We ran r2SCAN meta-GGA on CaIn (Pm-3m, No. 221) and found that its theoretical band gap is 0.00 eV.

We ran DFT (PBE) on Ga<sub>2</sub>Al<sub>2</sub>Sb<sub>3</sub>As (R3m, No. 160) (+1% biaxial strain in the (11-20) plane, other dimensions held) and found that its energy relative to the unstrained cell is 2.022 meV/atom and its mean in-plane stress, positive in tension is 1.159 GPa.

When BaPbTiSnO6 (F-43m) (-2.4% uniaxial strain along [001]) is calculated with DFT (PBE), the energy relative to the unstrained cell is 5.520 meV/atom and the uniaxial stress, positive in tension is -5.561 GPa.

When Sc5InN6 (P-3m1) is calculated with DFT (PBEsol) (remark: doubtful), the mean electronic relative permittivity is 10.92 and the long-wavelength refractive index (mean over directions) is 3.304.

We ran HSEsol on a two-dimensional (2D) nanosheet of W<sub>2</sub>S<sub>3</sub>Se (remark: doubtful) and found that its electron affinity is 3.39 eV.

We ran DFT (PBE) on SmPr<sub>2</sub>Ni<sub>4</sub>Sn<sub>4</sub> (Immm, No. 71) and found that its lattice constant a is 4.522 Å, its lattice constant b is 7.008 Å and its lattice constant c is 14.65 Å.

When Nb<sub>2</sub>Mo<sub>2</sub>Se<sub>5</sub>Te<sub>3</sub> (Pm, No. 6) is calculated with r²SCAN+D3(BJ), the lattice constant a is 6.008 Å, the lattice constant b is 3.467 Å, the lattice constant c is 13.35 Å, the density is 6.900 g/cm³, the mean distance to the nearest neighbour is 2.608 Å and the β of the conventional cell is 90.22 °.

When Ir<sub>5</sub>B<sub>4</sub> (P6<sub>3</sub>/mmc, No. 194) is calculated with RPBE, the density of states within about 0.4 eV of the Fermi level is 0.393 states/eV per atom.

When Ta<sub>3</sub>V<sub>3</sub>GaGe (R3, No. 146) is calculated with PET-OMAD-S (machine-learned potential), the volume is 15.0 Å³ per atom.

When MoWO6 (P4/mmm) is calculated with PW91 (remark: doubtful: the gap is so narrow that the bands may be inverted), the hole mass (harmonic mean over directions) is 1.923 m_e.

When Hf<sub>2</sub>Ti<sub>3</sub>Mo<sub>3</sub>N<sub>8</sub> (Pm, No. 6) (at 10 GPa) is calculated with DFT (PBE), the longest distance from N to its first shell of neighbours is 2.437 Å and the change in volume is -3.521 %.

Experimentally, TiAl (P4/mmm) has a formation enthalpy of -74.5 kJ/mol. We ran SevenNet-l3i5 (machine-learned potential) on B2 TiAl and found that its formation energy is -0.33 eV per atom.

We ran DFT-LDA on YSc<sub>4</sub>N<sub>5</sub> (C2/m, No. 12) (+1% biaxial strain in the (001) plane) and found that its theoretical band gap is 0.00 eV.

When rocksalt MgTe is calculated with r2SCAN meta-GGA, the shear modulus (Hill average) is 34.23 GPa, the Young's modulus (Hill average) is 83.76 GPa, the elastic constant C11 is 95.67 GPa, the elastic constant C12 is 27.94 GPa and the elastic constant C44 is 34.47 GPa.

When CdMnSe<sub>2</sub> (Cm, No. 8) (-1.6% biaxial strain in the (010) plane) is calculated with DFT (PBEsol), the hole mass (harmonic mean over directions) is 0.582 m_e, the largest spin moment on one atom is 4.123 μB, the energy relative to the unstrained cell is 2.575 meV/atom and the mean in-plane stress, positive in tension is -0.951 GPa.

We ran DFT (PBEsol) on Cr3Se4 (C2/m) (on the lattice of Cr3Te4) and found that its theoretical band gap is 0.00 eV.

When Ta<sub>3</sub>NbC<sub>4</sub> (C2/m, No. 12) (-0.5% uniaxial strain along [001]) is calculated with r2SCAN meta-GGA, the density of states within about 0.2 eV of the Fermi level is 0.322 states/eV per atom, the energy relative to the unstrained cell is 0.450 meV/atom and the uniaxial stress, positive in tension is -2.565 GPa.

We ran r2SCAN meta-GGA on CoNiSi<sub>2</sub> (P2<sub>1</sub>, No. 4) (-3.6% uniaxial strain along [100]) and found that its theoretical band gap is 0.00 eV.

Experimentally, unstrained Cu3Se2 (P-421m) has a volume of 17.56 Å³/atom (diffraction). When Cu<sub>3</sub>Se<sub>2</sub> (Cmm2, No. 35) (-1.2% biaxial strain in the (001) plane) is calculated with DFT (PBE) (remark: doubtful: it relaxed to a cell whose proportions differ from the given one's by over 8%), the volume is 17.7 Å³ per atom.

We ran DFT (PBEsol) on Li<sub>3</sub>Cu<sub>4</sub>NbO<sub>8</sub> (C2/m, No. 12) (+1.2% uniaxial strain along [001]) and found that its volume is 9.6 Å³ per atom.

When a two-dimensional (2D) nanosheet of Cd<sub>2</sub>PCl (+1.6% uniaxial strain in its plane, at right angles to a shortest lattice vector) is calculated with DFT (PBE), the mean distance to the nearest neighbour is 2.564 Å, the height between the outermost atoms is 3.807 Å, the shortest distance from Cl to its first shell of neighbours is 2.759 Å, the longest distance from Cl to its first shell of neighbours is 2.819 Å and the transverse strain in the plane is -1.204 %.

When famatinite-type Cu<sub>3</sub>AsSe<sub>4</sub> (+2% biaxial strain in the (001) plane) is calculated with PBE+D3, the density of states within about 0.2 eV of the Fermi level is 0.323 states/eV per atom.

We ran revPBE+D3(BJ) on Cs<sub>2</sub>FBr (R-3m, No. 166) and found that its volume is 38.1 Å³ per atom.

We ran PW91 on LuIn3 (Pm-3m) (remark: doubtful) and found that its mean Fermi velocity is 7.674 10⁵ m/s.